Computed values

Q: What does PBEsol give for Nb₂Si₃C₅ (space group No. 44)?
A: The formation energy is 0.2 eV/atom.

Task: estimate the PBEsol result for Bi substituting for Se in a sheet of In3AlGa2S3Se3 (1 in 9).
Answer: lattice constant a 6.510 Å, height between the outermost atoms 5.687 Å, mean distance from the doped site to its 3 nearest neighbours 2.882 Å and change in area per atom -0.610 %

Task: estimate the HSE06@PBE result for 2H-AlAuO₂ (space group No. 194).
Answer: calculated widest gap near the Fermi level 1.672 eV and calculated gap between filled and empty levels 1.672 eV

Task: estimate the LDA result for the (11-20) surface of MgPb (space group R-3m) (8.9 Å film).
Answer: density of states at the Fermi level 0.533 states/eV per atom

Q: What does PBE+D3 give for ordered CuS₀.₅Te₀.₅ (space group No. 99)?
A: The density of states within about 0.2 eV of the Fermi level is 0.609 states/eV per atom and the mean Fermi velocity is 4.443 10⁵ m/s.

Task: estimate the PBE result for Si substituting for As in cubic InAs (space group No. 216) (1 in 16).
Answer: substitution energy 1.4 eV

Q: What does HSE06@PBE give for the ordered Cd₀.₅Zn₀.₅O (11-20) surface (space group No. 156) (5.2 Å film)?
A: The calculated smallest direct gap is 2.469 eV.

Q: What does PBEsol give for the ordered W₀.₅Mo₀.₅Si₂ (110) surface (space group No. 67) (5.9 Å film)?
A: The work function is 4.9 eV.

Task: estimate the PBEsol result for the Cd₃SSe₂ (11-20) surface (space group No. 164) (7.9 Å film).
Answer: surface energy 0.5 J/m2

Q: What does SCAN give for the Ga₃Li (111) surface (space group No. 221) (9.3 Å film) (remark: doubtful: it includes the strain energy of another functional's geometry)?
A: The surface energy is 0.6 J/m2.

Task: estimate the PBEsol result for a neutral O-site vacancy (site 4 of 4) in Zn₅MgO₆ (space group No. 146) (24-atom cell).
Answer: mean outward shift of the defect site's first shell of neighbours -0.204 Å and largest shift of a host atom 0.268 Å

Task: estimate the PBE result for a film, in (110) orientation, of GaN (about 8 Å thick, with In for the outermost Ga) (remark: doubtful: the gap is so narrow that the bands may be crossed or inverted).
Answer: calculated band gap 0.0 eV

Q: What does r²SCAN give for Ge2SiN4 (space group R3m)?
A: The calculated band gap is 2.4 eV.

Task: estimate the PBEsol result for Mn substituting for Ag in pyrochlore AgSbO₃ (1 in 8).
Answer: lattice constant a 10.29 Å, mean distance from the doped site to its 6 nearest neighbours 2.394 Å and change in volume per atom -0.111 %

Q: What does PBE give for Pd₃PtSi₄ (space group No. 36)?
A: The density of states within about 0.4 eV of the Fermi level is 0.271 states/eV per atom.

Task: estimate the PBEsol result for the Ti₃WC₄ (11-20) surface (space group No. 166) (4.6 Å film).
Answer: density of states within about 0.2 eV of the Fermi level 0.534 states/eV per atom

Q: What does PBE give for IrPtSi2 (space group Pmn21)?
A: The density of states within about 0.4 eV of the Fermi level is 0.159 states/eV per atom.

Task: estimate the r2SCAN+rVV10 result for a neutral Se interstitial in MoWSe4 (space group P-6m2) (24-atom cell) (remark: doubtful: the cells may differ in a second way, such as a distortion that only some of them made, so their differences needn't come from the stated change).
Answer: calculated widest gap near the Fermi level 0.401 eV and calculated gap between filled and empty levels 0.401 eV
Measurements on Mo0.5W0.5Se2 (monolayer, P63/mmc) find an optical gap of 1.57 eV (monolayer, 300 K, photoluminescence).

Q: What does PET-OMat-S (machine-learned potential) give for the Cu₄Ni (001) surface (space group No. 12) (5.4 Å film)?
A: The surface energy is 1.7 J/m2.

Q: What does vdW-DF-C09 give for a nanosheet of H₄SnN₂F₂ (space group No. 12) (1 layer) (remark: doubtful)?
A: The hole mass (harmonic mean over directions) is 0.887 m_e.

Q: What does PBE+D3(BJ) give for a sheet of Janus PtSSe (space group P3m1) (4 layers)?
A: The cleavage energy is 0.7 J/m2.

Task: estimate the PBEsol result for a neutral Ga interstitial in GaAl₅NP₂As₃ (space group No. 8) (36-atom cell, from the pure elements) (remark: doubtful: it includes the strain energy of another functional's geometry).
Answer: formation energy 1.3 eV

Q: What does PBEsol give for the Al₅V₂ (100) surface (space group No. 127) (4.5 Å film)?
A: The work function is 4.2 eV.

Q: What does PBE give for Sn substituting for Nb in TaNbC2 (space group Pmma) (1 in 8)?
A: The density of states within about 0.4 eV of the Fermi level is 0.380 states/eV per atom.

Task: estimate the LDA result for the (0001) surface of α-quartz GeO2 (space group P3121) (7.5 Å film).
Answer: mean distance to the nearest neighbour 1.761 Å, distance between the film's outermost nuclei 5.514 Å and shortest distance between two atoms 1.733 Å

Task: estimate the revPBE+D3(BJ) result for the Au (111) surface (space group No. 225) (11.8 Å film) (remark: doubtful: it includes the strain energy of another functional's geometry).
Answer: surface energy 1.8 J/m2
In the lab, Au (Fm-3m) shows a mean surface energy of 1.41 J/m² (at melting point, in vacuum, zero creep).

Q: What does PBEsol give for Mg substituting for Hg in LiAc4HgGe2 (space group R-3m) (1 in 4)?
A: The substitution energy is 1.1 eV.

Q: What does PBE give for Ni2GeSi (space group Pmc21)?
A: The formation energy is -0.4 eV/atom.

Task: estimate the r²SCAN result for the AlCu₂Co₂ (110) surface (space group No. 44) (8.3 Å film).
Answer: density of states within about 0.2 eV of the Fermi level 0.539 states/eV per atom, spin polarisation near the Fermi level -41.50 % and largest spin moment on one atom 1.865 μB

Q: What does PBE+D4 give for the Ag₃CsS₂ (100) surface (space group No. 12) (14.6 Å film) (remark: doubtful: it includes the strain energy of another functional's geometry)?
A: The surface energy is 0.6 J/m2.

Q: What does PBEsol give for a neutral La-site vacancy in LaCsS₂ (space group No. 166) (under +2% of biaxial strain in the (0001) plane (on the ordered crystal's own axes), 28-atom cell)?
A: The calculated widest gap near the Fermi level is 2.535 eV and the calculated gap between filled and empty levels is 0.000 eV.

Task: estimate the PBEsol result for a neutral Pt-site vacancy in L12-ordered PtFe₃ (32-atom cell).
Answer: density of states within about 0.4 eV of the Fermi level 1.115 states/eV per atom, spin polarisation near the Fermi level -48.93 % and largest spin moment on one atom 2.718 μB